{"compound": "Heusler Au2ZrIn", "space_group": "Fm-3m", "system": "(111) surface, ending in In over Au", "method": "r2SCAN", "WF [eV]": 4.44}
{"compound": "Ag2GdSi2", "space_group": "I4/mmm", "system": "(001)-oriented surface, terminated by a half layer of Ag, with Si beneath", "method": "r2SCAN", "WF [eV]": 3.77}
{"compound": "rock-salt YS", "space_group": "Fm-3m", "system": "(110) surface, ending in YS over YS", "method": "r2SCAN", "WF [eV]": 2.68}
{"compound": "ZrAgAl", "space_group": "P-6m2", "system": "(10-10) surface, ending in Zr over Al", "method": "r2SCAN", "WF [eV]": 3.06}
{"compound": "β-AlAu2", "system": "(010)-oriented surface, Au-terminated, with Al beneath", "method": "r2SCAN", "WF [eV]": 4.60}
{"compound": "ZnYGe", "space_group": "P6_3/mmc", "system": "(10-14)-oriented surface, Zn-terminated, with Ge, Ge, Zn and 4 Y beneath", "method": "r2SCAN", "WF [eV]": 3.95}
{"compound": "Au7Rb3", "space_group": "Cmmm", "system": "(110)-oriented surface, terminated by a half layer of RbAu, with Rb beneath", "method": "r2SCAN", "WF [eV]": 2.57}
{"compound": "Cu2GaAlTe4", "space_group": "I-42m", "system": "(101) surface, ending in Te over Cu, Te and Al", "method": "r2SCAN+rVV10", "WF [eV]": 5.45}
{"compound": "FeMnB2", "space_group": "Amm2", "system": "(111)-oriented surface, B-terminated, with Mn beneath", "method": "r2SCAN", "WF [eV]": 4.82}
{"compound": "TmRuGe", "space_group": "Pnma", "system": "(100) surface, ending in Tm over Ru", "method": "r2SCAN", "WF [eV]": 2.83}
{"compound": "RhEuSi3", "space_group": "I4mm", "system": "(100)-oriented surface, RhEuSi3-terminated, with RhEuSi3 beneath", "method": "r2SCAN", "WF [eV]": 3.90}
{"compound": "GaV2C", "space_group": "P6_3/mmc", "system": "(0001)-oriented surface, Ga-terminated, with V beneath", "method": "r2SCAN", "WF [eV]": 4.30}
{"compound": "CaCu5-type Pt5Sr", "system": "(10-11)-oriented surface, terminated by a half layer of Pt, with SrPt2 beneath", "method": "r2SCAN", "WF [eV]": 4.17}
{"compound": "RhScO3", "space_group": "P2_1/c", "system": "(010)-oriented surface, terminated by a half layer of O, with O and 2 Rh beneath", "method": "r2SCAN", "WF [eV]": 5.03}
{"compound": "GaIrRuZr", "space_group": "F-43m", "system": "(100)-oriented surface, ZrGa-terminated, with RuIr beneath", "method": "r2SCAN", "WF [eV]": 3.58}
{"compound": "Zr4Fe4Si7", "space_group": "I4/mmm", "system": "(100) surface, ending in Si over 2 Zr", "method": "r2SCAN", "WF [eV]": 4.06}
{"compound": "Cu8O7", "space_group": "Cm", "system": "(110)-oriented surface, O-terminated, with 2 Cu and O beneath", "method": "r2SCAN", "WF [eV]": 5.11}
{"compound": "Pt3Ta", "space_group": "Pmmn", "system": "(010)-oriented surface, terminated by a half layer of Pt, with TaPt beneath", "method": "r2SCAN", "WF [eV]": 4.83}
{"compound": "PdUGe", "space_group": "Pnma", "system": "(100)-oriented surface, U-terminated, with PdGe beneath", "method": "r2SCAN", "WF [eV]": 2.63}
{"compound": "SnAuLa", "space_group": "P6_3mc", "system": "(0001)-oriented surface, La-terminated, with Sn beneath", "method": "r2SCAN", "WF [eV]": 3.08}
{"compound": "IrTi2", "space_group": "I4/mmm", "system": "(110)-oriented surface, IrTi2-terminated, with IrTi2 beneath", "method": "r2SCAN", "WF [eV]": 4.19}
{"compound": "CuRh2Y2Si3", "space_group": "Amm2", "system": "(001)-oriented surface, Y-terminated, with Si and Cu beneath", "method": "r2SCAN", "WF [eV]": 2.64}
{"compound": "SnHgAg2Te2Se2", "space_group": "Fmm2", "system": "(010)-oriented surface, Ag2Te2-terminated, with HgSnSe2 beneath", "method": "r2SCAN+rVV10", "WF [eV]": 5.34}
{"compound": "CuLa2SbS6", "space_group": "P2_1/c", "system": "(001)-oriented surface, terminated by a half layer of S, with CuSb beneath", "method": "r2SCAN", "WF [eV]": 5.46}
{"compound": "1T-nickel ditelluride", "space_group": "P-3m1", "system": "(10-10)-oriented surface, Te-terminated, with Ni beneath", "method": "r2SCAN+rVV10", "WF [eV]": 5.01, "measured": "NiTe2 (P-3m1): work function 4.5 eV (single crystal, (0001) face, 300 K, low-energy cutoff in two-photon photoemission)"}
{"compound": "CaPtCuSi2", "space_group": "I-4m2", "system": "(001) surface, ending in half a plane of Ca over Si", "method": "r2SCAN", "WF [eV]": 2.22}
{"compound": "MnGa4", "space_group": "Im-3m", "system": "(110) surface, ending in half a plane of Ga over MnGa2", "method": "r2SCAN", "WF [eV]": 3.90}
{"compound": "Cu2BeSnSe4", "space_group": "I-4", "system": "(103) surface, ending in Sn over Se", "method": "r2SCAN", "WF [eV]": 4.93}
{"compound": "Zn5PtZr", "space_group": "P4/mmm", "system": "(001)-oriented surface, terminated by 2 Zn, with Pt beneath", "method": "r2SCAN", "WF [eV]": 3.52}
{"compound": "MgLaGe", "space_group": "P4/nmm", "system": "(100)-oriented surface, MgLaGe-terminated, with MgLaGe beneath", "method": "r2SCAN", "WF [eV]": 3.20}
{"compound": "FeNb4P", "space_group": "P4/mcc", "system": "(110)-oriented surface, terminated by 2 Nb, with Nb beneath", "method": "r2SCAN", "WF [eV]": 3.99}
{"compound": "Ni2Fe3Sn(PO4)6", "space_group": "R3", "system": "(0001) surface, ending in Fe (out of FeO3) over Ni, 3 O (out of FeO3) and 3 O", "method": "r2SCAN", "WF [eV]": 5.72}